Simulation summary

| Formula | Symmetry | System | Theory | Remark | Result | observed |
|---|---|---|---|---|---|---|
| orthorhombic Ba₂GdInTe₅ | Cmc2₁ | - | optB86b-vdW | - | lattice constant a 4.565 Å; lattice constant b 20.199 Å; lattice constant c 14.099 Å | a = 4.501, b = 20.064, c = 14.078 Å (153 K, diffraction, on the paper's own axes) |
| rock-salt ThC | Fm3̄m | - | HSE06 | - | lattice constant a 5.353 Å | a = 5.34 Å (fcc) |
| calcite-type MnCO₃ | - | - | PBE+D3 | D3 may have made this false | isotropic shear modulus 44.3 GPa; isotropic Young's modulus 116 GPa; isotropic Poisson's ratio 0.315; elastic constant C11 205 GPa; elastic constant C12 88.9 GPa; elastic constant C13 69.9 GPa | C11 = 224 GPa (Brillouin scattering), C12 = 93 GPa (Brillouin scattering), C13 = 76 GPa (Brillouin scattering) |
| Tl2O | R-3m | - | PET-MAD (a learned potential that was trained on r2SCAN), at its own relaxed structure and not DFT's | - | energy of formation -0.68 eV/atom | formation enthalpy = -167 kJ/mol, or -0.578 eV/atom (298 K, Kubaschewski thermochemical tables) |
| rock-salt SrS | - | - | PET-MAD (a learned potential that was trained on r2SCAN), at its own relaxed structure and not DFT's | - | energy of formation -2.48 eV/atom | formation enthalpy = -468.6 kJ/mol (B1, 298 K) |
| orthorhombic LaNiC₂ | Amm2 | - | LDA | - | longitudinal speed of sound 6.30 km/s; transverse speed of sound 3.56 km/s; Debye temperature 495 K | Debye temperature = 445 K (orthorhombic Amm2, calorimetric, low-temperature specific heat) |
| cubic NbFeSb | F4̄3m | - | BEEF-vdW | - | elastic constant C33 303 GPa; elastic constant C44 64.6 GPa; elastic constant C66 64.6 GPa | - |
| triclinic LiSrAl₃N₄ | P1̄ | geometry optimized with r2SCAN | B3LYP | - | calculated least direct gap 4.87 eV | - |
| cubic Ru₂VSi | Fm3̄m | - | PBE+D3 | - | calculated band gap 0.00 eV | - |
| pyrope garnet Mg₃Al₂Si₃O₁₂ | - | - | HSEsol | - | isotropic shear modulus 95.3 GPa; isotropic Young's modulus 243 GPa; isotropic Poisson's ratio 0.275; elastic constant C11 310 GPa; elastic constant C12 116 GPa; elastic constant C13 116 GPa | shear modulus = 92 GPa (pyrope garnet), Poisson's ratio = 0.27 (pyrope, 298 K), C11 = 296 GPa (pyrope, single crystal, 298 K, adiabatic), C12 = 111 GPa (pyrope, single crystal, 298 K, adiabatic) |
| BIBO (BiB₃O₆) | - | - | vdW-DF3-opt2, Reuss's bound, as under hydrostatic pressure | - | bulk modulus 20 GPa | bulk modulus = 38 GPa (high-pressure powder XRD) |
| defect stannite HgIn₂Te₄ | - | - | B3LYP | - | bulk modulus 21 GPa | bulk modulus = 29.9 GPa (defect stannite, single crystal, 77 K, ultrasonic) |
| cubic YbTe | Fm3̄m | - | LAK | - | volume 32.5 Å³/atom | volume = 32.25 Å³/atom (diffraction) |
| trigonal Li₂ZrF₆ | - | - | r2SCANh | - | highest phonon at Γ with LO-TO splitting 641 cm⁻¹ | - |
| monazite-type SrSeO₄ | - | - | r2SCAN+rVV10 | - | lattice constant a 6.830 Å; lattice constant b 7.308 Å; lattice constant c 8.628 Å; cell angle β 127.24 degrees | b = 7.34 Å (single crystal, single-crystal X-ray diffraction, on the paper's own axes) |
| KTP-type TlTiO(PO₄) | - | - | r2SCAN+D3 | D3 may have made this false | calculated band gap 3.01 eV | - |